DFT results

According to MACE-MPA-0 (machine-learned potential), Hf2ZrTiO8 (Pmm2) has an average volume per atom of 11.2 A^3/atom.
According to PBE, Pd3Ir (Pm-3m) has an average volume per atom of 15.0 A^3/atom.
At the PBE level, Dy2NiAl7 (I41md) shows an average volume per atom of 18.8 A^3/atom.
According to LDA, Ag2PbGeO4 (P-3m1) has an average volume per atom of 14.6 A^3/atom.
Experiment gives PtSe2 (P-3m1) a volume of 20.18 Å³/atom (diffraction). According to LDA, 1T-platinum(IV) selenide (P-3m1) has an average volume per atom of 19.2 A^3/atom.
Measurements on Na2MoO4 (Fd-3m) find a volume of 13.50 Å³/atom (298 K, diffraction). According to PBE, cubic disodium molybdate has an average volume per atom of 14.0 A^3/atom.
According to PET-MAD-S 1.6+D3(BJ) (machine-learned potential), TiSnSe4 (P3m1) (+2.25% axial strain in the [0001] direction) has an average volume per atom of 24.8 A^3/atom.
According to r²SCAN, zinc tetraphosphide (P21/c) has an average volume per atom of 18.4 A^3/atom.
In experiments on KCoO2 (P4/nmm), the volume is 14.36 Å³/atom (diffraction). According to PET-OMat-S (machine-learned potential), KCoO2 (I-42d) has an average volume per atom of 15.6 A^3/atom.
According to PBEsol, Sc3AlN4 (R-3m) (-0.8% axial strain in the [0001] direction) has an average volume per atom of 10.4 A^3/atom.
When unstrained Nb3Os (Pm-3n) is measured, the volume is 16.79 Å³/atom (diffraction). According to SevenNet-l3i5 (machine-learned potential), Cr3Si-type Nb3Os (+2% axial strain in the [001] direction) has an average volume per atom of 17.4 A^3/atom.
According to Tersoff (force field), GeSi7 (Cm) has an average volume per atom of 20.3 A^3/atom.
At the PET-OMAD-S (machine-learned potential) level, Ga5P2Bi3 (Imm2) (-3% biaxial strain in the (100) plane) shows an average volume per atom of 25.4 A^3/atom.
According to PBE, ZrVCN (P4/mmm) (remark: doubtful) has an average volume per atom of 11.1 A^3/atom.
At the PET-OMat-S (machine-learned potential) level, Co3Pt2Pd3 (P4mm) shows an average volume per atom of 13.9 A^3/atom.
According to PET-MAD-S 1.6 (machine-learned potential), Ta3Ti (Cmmm) has an average volume per atom of 17.9 A^3/atom.
In experiments on TiC (Fm-3m), the volume is 10.13 Å³/atom (diffraction). According to AM05, rock-salt titanium(IV) carbide has an average volume per atom of 9.9 A^3/atom.
According to PBE+rVV10L, Zn2NCl (P3m1) has an average volume per atom of 17.0 A^3/atom.
According to r2SCAN+rVV10, Pb2TiBiO6 (Fm-3m) (at p = 4 GPa) has an average volume per atom of 13.6 A^3/atom.
At the MACE-MPA-0+D3(BJ) (machine-learned potential) level, CsLiNb2O6 (R3) shows an average volume per atom of 17.6 A^3/atom.
According to RPBE, K2CuBiBr6 (Fm-3m) (at p = 4 GPa) has an average volume per atom of 31.0 A^3/atom.
As measured, unstrained ZnSe (F-43m) has a volume of 22.55 Å³/atom (diffraction). According to Stillinger-Weber (force field), cubic zinc monoselenide ((110) biaxial strain, ε = -1.5%) has an average volume per atom of 22.4 A^3/atom.
At the PBEsol level, Pb2SnS2Se (Imm2) ((001) biaxial strain, ε = +3%) shows an average volume per atom of 26.8 A^3/atom.
At the PET-OMat-S (machine-learned potential) level, Ni4CuAl3 (P4/mmm) shows an average volume per atom of 11.8 A^3/atom.
At the PBEsol level, W3MoO12 (I4mm) ((001) biaxial strain, ε = -0.5%) shows an average volume per atom of 13.9 A^3/atom.
At the PBEsol level, Cs2PbTe3 (Cmcm) shows an average volume per atom of 44.4 A^3/atom.
According to SevenNet-l3i5 (machine-learned potential), BaLaFe2O6 (Fm-3m) (-2% axial strain in the [111] direction) has an average volume per atom of 12.4 A^3/atom.
At the SevenNet-0 (machine-learned potential) level, Ni2CoInBi (P3m1) (remark: doubtful: it relaxed to a cell whose proportions differ from the given one's by over 8%) shows an average volume per atom of 18.5 A^3/atom.
According to PBE, Hg5STe4 (I4/mmm) has an average volume per atom of 27.9 A^3/atom.
At the r²SCAN level, ThAu (Cmcm) (+0.5% biaxial strain in the (001) plane) shows an average volume per atom of 26.2 A^3/atom.
At the PET-OMat-S (machine-learned potential) level, Ag2Cu3NiSn2 (Pm) ((100) biaxial strain, ε = -3%) shows an average volume per atom of 15.6 A^3/atom.
At the MACE-MPA-0 (machine-learned potential) level, Ti3NiSi4 (Pm) (+0.75% axial strain in the [001] direction) shows an average volume per atom of 14.0 A^3/atom.